Computed values

Compound, Symmetry, Case, Theory, Remark, Result, experiment
Pd6ZnIn5, C2/m, "(010) surface, 20.5 Å film", HISS, -, density of states within about 0.2 eV of the Fermi level 0.287 states/eV per atom, -
Ni2In3, P-3m1, "Mn substituting for In (11-fold site), 1 in 18", r²SCAN, -, spin polarisation near the Fermi level 0.51 %; net spin moment of the cell 4.374 μB; largest spin moment on one atom 4.140 μB, -
ordered SiS0.5Se1.5, Cm, "I substitutional on Se (site 1 of 3), 1 out of 24", M08-HX, doubtful, calculated widest gap near the Fermi level 2.627 eV, -
W5Ag3, Immm, "(100) surface, 8.3 Å film", TM, -, work function 4.2 eV, -
zinc-blende ZnPo, -, "neutral vacancy on the Po sublattice, 32 atoms/cell", r²SCAN+D3(BJ)-ATM, -, calculated widest gap near the Fermi level 0.599 eV; calculated gap between filled and empty levels 0.599 eV, -
Hf2ZrSe2Te4, P3m1, "P substituting for Se (next to 3 Zr), 1 in 8", r²SCAN+D3(BJ), -, lattice constant a 3.892 Å; lattice constant c 19.75 Å; mean distance from the doped site to its 3 nearest neighbours 2.541 Å; change in volume per atom -0.845 %, -
KLiRhF6, P312, -, r²SCAN, -, net magnetic moment 0.1 μB per atom, -
Sr2CuGaO3S, P4/nmm, "Sn substitutional on Ga, with 25% tin", HSE06, doubtful, calculated widest gap near the Fermi level 0.595 eV; net spin moment of the cell 0.500 μB; largest spin moment on one atom 0.077 μB, "undoped Sr2CuGaO3S (P4/nmm): band gap = 2.43 eV (powder, diffuse reflectance)"
LaCuIn2, Cmcm, -, PET-OMat-S (machine-learned potential), -, volume 24 Å³ per atom, -
lanthanum platinum iodide (LaPtI), P-3m1, -, r²SCAN+rVV10, -, hole mass (harmonic mean over directions) 0.752 m_e, -
GaSF, P3m1, -, r²SCAN+D3(BJ), -, volume 19 Å³ per atom, -
Li2MgZrSe2S2, P2/m, -, PBEsol, -, mean electron effective mass 0.30 electron masses, -
MnCo4Ni4, I4/mmm, -, MEAM (force field), without LO-TO splitting, highest zone-center phonon frequency 284 cm⁻¹, -
ScBi3Se4TeS, Cm, -, rev-vdW-DF2, -, volume 28 Å³ per atom, -
TlCl, Fm-3m, "Pb substituting for Tl, 1 in 16", LDA, -, substitution energy 1.1 eV, -
MnO, P-62m, -, HSE06, -, net magnetic moment 2.5 μB per atom, -
TiFePd4, Cmmm, "neutral Ti vacancy, 36-atom cell", r²SCAN+rVV10, doubtful, density of states within about 0.4 eV of the Fermi level 0.636 states/eV per atom; spin polarisation near the Fermi level -41.51 %; net spin moment of the cell 18.83 μB; largest spin moment on one atom 3.295 μB, -
Mo-Co-Ag compound Mo6CoAg, Pm-3, "neutral antisite Co on the Ag sublattice, 32 atoms/cell", r²SCAN, -, density of states within about 0.4 eV of the Fermi level 0.852 states/eV per atom; spin polarisation near the Fermi level -13.53 %; largest spin moment on one atom 1.706 μB, -
Ti-Fe-Ru-Al compound Ti4Fe3RuAl8, P-43m, -, MACE-MPA-0+D3(BJ) (machine-learned potential), -, formation energy -0.4 eV per atom, -
RbTl2TaSe4, I-42m, -, PBEsol, -, onset of strong absorption (10 per μm) 2.566 eV; reflectance at 589 nm 28.97 %; refractive index at 589 nm 3.331; extinction coefficient at 589 nm 0.000; refractive index at 193 nm 1.310; extinction coefficient at 193 nm 1.766, -
Pt-Ni-Al compound PtNi2Al3, P-3m1, "(10-10) surface plane, film thickness 10.8 Å", HISS, -, density of states within about 0.2 eV of the Fermi level 0.344 states/eV per atom, -
KH3O2, P21/c, "neutral vacancy on the H sublattice (site 1 of 3), 24 atoms/cell", RS-DDH, -, calculated widest gap near the Fermi level 5.750 eV; calculated gap between filled and empty levels 5.750 eV; net spin moment of the cell 1 μB; largest spin moment on one atom 0.308 μB, -
ordered InTe0.5Se0.5, P3m1, "neutral vacancy on the Se sublattice (site 2 of 2), 32-atom cell, μi = μi(pure element)", r²SCAN+D3(BJ), -, formation energy 3.0 eV, -
Nb2Ni3Si Laves phase, -, "neutral vacancy on the Nb sublattice, 36 atoms/cell", r²SCAN+rVV10, -, density of states within about 0.4 eV of the Fermi level 1.049 states/eV per atom, -